Simulation summary

HfTaSe₄ (P6̄m2)
functional: PBE+D3(BJ)
unit-cell edge length a: 3.525 angstrom
cell length c: 12.67 angstrom

WMoIn2As2 (C2/m)
functional: PBEsol
unit-cell edge length a: 9.897 angstrom
lattice parameter b: 3.330 angstrom
cell length c: 6.774 angstrom
crystallographic density D_x: 10.39 g/cm³
average nearest-neighbor distance: 2.715 angstrom
β (conventional cell): 109.4 degrees

Ga₅In₂P₇ (Imm2), Hg_Ga defect (site 1 of 3), 20% Hg
functional: r²SCAN
unit-cell edge length a: 3.942 angstrom
lattice parameter b: 28.14 angstrom
cell length c: 5.638 angstrom
mean dopant–neighbour distance over the 4 closest atoms: 2.521 angstrom
relative change in mean atomic volume: 2.844 %

cubic BAs (F4̄3m)
functional: PBEsol
unit-cell edge length a: 4.774 angstrom
crystallographic density D_x: 5.232 g/cm³
average nearest-neighbor distance: 2.067 angstrom
shortest interatomic distance: 2.067 angstrom
observed: a = 4.777 Å (zinc blende, single crystal, 300 K, single-crystal XRD), density 5.22 g/cm³

Cd₂SSe (P3m1)
functional: PBE
unit-cell edge length a: 4.294 angstrom
cell length c: 7.010 angstrom
crystallographic density D_x: 4.983 g/cm³
average nearest-neighbor distance: 2.602 angstrom
shortest interatomic distance: 2.574 angstrom

Ta₆CN₂ (P312)
functional: PBEsol
unit-cell edge length a: 5.299 angstrom
cell length c: 4.904 angstrom

In (I4/mmm)
functional: r²SCAN
remark: doubtful: the k-mesh, or the interpolation on it, may be too coarse
unit-cell edge length a: 3.380 angstrom
cell length c: 4.597 angstrom
observed: a = 3.25, c = 4.95 Å (tetragonal)

MgCdTe2 (P3m1)
functional: r²SCAN
unit-cell edge length a: 4.604 angstrom
cell length c: 22.56 angstrom

SiSn (P3m1)
functional: r²SCAN
unit-cell edge length a: 4.253 angstrom
cell length c: 10.40 angstrom

Al₂BAs₃ (P3m1), Ge_B defect (site 2 of 2), 1 in 6
functional: r²SCAN
unit-cell edge length a: 3.845 angstrom
cell length c: 19.12 angstrom
mean dopant–neighbour distance over the 4 closest atoms: 2.613 angstrom
relative change in mean atomic volume: 2.660 %

AuAg (R3̄m)
functional: PBEsol
unit-cell edge length a: 2.875 angstrom
cell length c: 14.09 angstrom

BN (I4̄m2), O_N defect, under -2% of biaxial strain in the (001) plane, 1 in 16
functional: PBE
unit-cell edge length a: 2.511 angstrom
cell length c: 3.677 angstrom
mean dopant–neighbour distance over the 4 closest atoms: 1.646 angstrom
relative change in mean atomic volume: 0.599 %

InPd₅As (P4/mmm), Pt_Pd defect (12-fold site), 1 in 20
functional: PBEsol
unit-cell edge length a: 3.987 angstrom
cell length c: 6.976 angstrom
mean dopant–neighbour distance over the 12 closest atoms: 2.828 angstrom
relative change in mean atomic volume: 0.108 %

Ni₃CoSi₄ (R3), Al_Si defect (next to 1 Co, 6 Ni and 6 Si), 12.5% Al
functional: PBE
unit-cell edge length a: 6.334 angstrom
cell length c: 7.856 angstrom
mean dopant–neighbour distance over the 13 closest atoms: 2.596 angstrom
relative change in mean atomic volume: 0.810 %

rock salt PbS, Se_S defect, 1 in 16
functional: PBE
unit-cell edge length a: 6.022 angstrom
mean dopant–neighbour distance over the 6 closest atoms: 3.057 angstrom
relative change in mean atomic volume: 0.699 %

Rb₂SbCl₆ (Fm3̄m), S_Cl defect, 1 in 24
functional: PBEsol
unit-cell edge length a: 10.09 angstrom
d_avg (doped site to nearest atom): 2.313 angstrom
relative change in mean atomic volume: -0.397 %